{"compound": "monoclinic tungsten trioxide", "space_group": "P2_1/c", "system": "-1.6% (001) biaxial strain", "experiment": "unstrained WO3 (P21/c): electron mass = 0.9 m_e (298 K, approximate value)", "method": "DFT (PBE)", "effective mass of electrons [m0]": 0.46}
{"compound": "lead metastannate", "space_group": "I4/m", "system": "-2% (001) biaxial strain", "method": "DFT (PBEsol)", "out-of-plane strain normal to (001) [%]": 1.402}
{"compound": "ScSn3Si4", "space_group": "Pm-3m", "method": "DFT (PBE)", "lowest ω_opt(Γ) (< 0 if imaginary) [cm⁻¹]": -70.60}
{"compound": "RuCoRh", "space_group": "I4mm", "method": "PET-OMat-S (machine-learned potential)", "lowest ω_opt(Γ) (< 0 if imaginary) [cm⁻¹]": 149.3}
{"compound": "rutile germanium dioxide", "system": "-0.5% (001) biaxial strain", "experiment": "unstrained GeO2 (P42/mnm): electronic permittivity = 4.1 (in the basal plane); unstrained GeO2 (tetragonal, rutile, P42/mnm): refractive index = 2.05", "method": "DFT (PBEsol)", "lowest ω_opt(Γ) (< 0 if imaginary) [cm⁻¹]": 150.1, "average ε_∞": 4.385, "static refractive index n(0) averaged over directions": 2.094}
{"compound": "lithium arsenide", "space_group": "P6_3/mmc", "method": "PET-OMAD-S (machine-learned potential)", "G_VRH [GPa]": 30.01, "VRH-averaged elastic modulus E [GPa]": 69.78, "elastic stiffness c11 [GPa]": 88.11, "elastic stiffness c12 [GPa]": 17.24, "elastic stiffness c13 [GPa]": 1.29, "elastic stiffness c33 [GPa]": 94.59}
{"compound": "HfCoCuAl", "space_group": "Pmm2", "method": "optB86b-vdW", "cell volume per atom [A^3/atom]": 14.4}
{"compound": "MgYAuCd", "space_group": "F-43m", "method": "DFT (PBE)", "E_f [eV atom⁻¹]": -0.55}
{"compound": "FeSeS", "space_group": "Pmn2_1", "system": "+2.4% (100) biaxial strain", "method": "PET-OMAD-S (machine-learned potential)", "cell volume per atom [A^3/atom]": 14.9}
{"compound": "wurtzite gallium phosphide", "system": "[11-20], [0001] shear strain component = +3.6%", "experiment": "GaP (P63mc): band gap = 2.19 eV (nanostructure, film, 10 K, photoluminescence excitation)", "method": "GW (G₀W₀@PBE)", "theoretical E_gap [eV]": 1.96}
{"compound": "La2GaAlO6", "space_group": "C2/m", "method": "SCAN", "theoretical E_gap [eV]": 4.49}
{"compound": "NbW2MoS8", "space_group": "Pmm2", "system": "+1% (010) biaxial strain", "method": "r2SCAN+D3(BJ)", "a [Å]": 3.245, "lattice parameter b [Å]": 12.16, "c lattice constant [Å]": 5.623, "mass density [g/cm3]": 6.083, "nearest-neighbor distance averaged over all atoms [Å]": 2.418, "shortest S–neighbor distance in the first coordination shell [Å]": 2.409}
{"compound": "InGa4AlN6", "space_group": "P3m1", "system": "-3% uniaxial deformation along [0001]", "method": "GW (G₀W₀@PBE)", "theoretical minimum direct band gap [eV]": 2.332}
{"compound": "InS", "space_group": "P63mc", "method": "DFT (LDA)", "mean magnitude of the group velocity on the Fermi surface [10⁵ m/s]": 4.232, "ΔE relative to Pnnm [meV atom⁻¹]": 279.0}
{"compound": "Sn4S4Se3Te", "space_group": "P3m1", "method": "PBE+D3(BJ)", "cell volume per atom [A^3/atom]": 24.6}
{"compound": "HgCd3S2Se2", "space_group": "P3m1", "system": "+1% (0001) biaxial strain", "method": "DFT (PBE)", "E_strained − E_unstrained [meV atom⁻¹]": 1.445, "direction-averaged in-plane stress σ_ip (positive for tension) [GPa]": 0.816}
{"compound": "B1 silver chloride", "system": "+1.5% uniaxial deformation along [110]", "experiment": "unstrained AgCl (Fm-3m): smallest direct gap = 5.15 eV (single crystal, direct transition at zone centre)", "method": "GFN1-xTB (tight binding)", "theoretical minimum direct band gap [eV]": 3.121}
{"compound": "GeSi3O8", "space_group": "P3", "system": "-2.4% biaxial strain in the (0001) plane", "method": "AM05", "theoretical minimum direct band gap [eV]": 4.702}
{"compound": "Ge5C3", "space_group": "R3m", "system": "pressurized to 2 GPa", "method": "SevenNet-0 (machine-learned potential)", "cell volume per atom [A^3/atom]": 13.9}
{"compound": "Cu2SeTe", "space_group": "P-6m2", "method": "DFT (r2SCAN)", "cell volume per atom [A^3/atom]": 18.7}
{"compound": "alpha-iron disilicide", "method": "DFT (PBEsol)", "remark": "without LO-TO splitting", "top zone-centre optical mode [cm⁻¹]": 554}
{"compound": "ScCrGa2", "space_group": "P4/mmm", "method": "DFT (PBEsol)", "remark": "not the ground state", "electronic DOS in a window of about ±0.2 eV centered on the Fermi energy [states/eV per atom]": 0.685, "mean magnitude of the group velocity on the Fermi surface [10⁵ m/s]": 3.187, "near-E_F spin polarization [%]": 18.33, "maximum spin magnetic moment on a single atom [μB]": 2.371}
{"compound": "paraelectric lithium tantalate", "method": "DFT (PBEsol)", "remark": "without LO-TO splitting", "top zone-centre optical mode [cm⁻¹]": 904}
{"compound": "PdTaNbSe6", "system": "sheet, +1.2% biaxial strain in its plane", "method": "DFT (LDA)", "nearest-neighbor distance averaged over all atoms [Å]": 2.507, "thickness between the outermost atoms [Å]": 3.865, "shortest Pd–neighbor distance in the first coordination shell [Å]": 2.432, "maximum distance from Pd to its first-shell neighbors [Å]": 2.441}